Computed values

compound  symmetry  system  theory  remark  result  experimental value
GaAlN₂  P3m1, trigonal  -  r²SCAN+D3(BJ)  -  calculated Eg (direct) 3.249 eV  -
SnSiO4  F222  -3% biaxial strain in the (001) plane  DFT-PBE  -  average electron effective mass 0.61 m₀  -
ScCl3  R-3  +3% biaxial strain in the (0001) plane  r²SCAN+rVV10  -  wavenumber of the lowest-lying optical phonon at the Brillouin zone centre (negative if imaginary) 79.93 cm-1  -
Li5AgCl6  C2/m  -  DFT-r2SCAN  doubtful: it includes the strain energy of another functional's geometry  E_form -1.8 eV atom⁻¹  -
CaCu5-type LaCo5  P6/mmm  -  CHGNet 0.3.0 (machine-learned potential)  -  cell volume per atom 15 A^3/atom  volume 14.96 Å³/atom (diffraction)
BiSbS₃  -  isolated sheet, strained +0.8% along both in-plane axes  HSE06@PBE  -  calculated electronic band gap 1.3 eV  -
Fe2CoNi5  P4/mmm  -  PET-OMat-S (machine-learned potential)  -  wavenumber of the lowest-lying optical phonon at the Brillouin zone centre (negative if imaginary) 138.6 cm-1  -
PdAu₂In₃  R3m, rhombohedral  (0001)-plane biaxial strain: +1.5%  PET-MAD-S 1.6 (machine-learned potential)  -  cell volume per atom 22 A^3/atom  -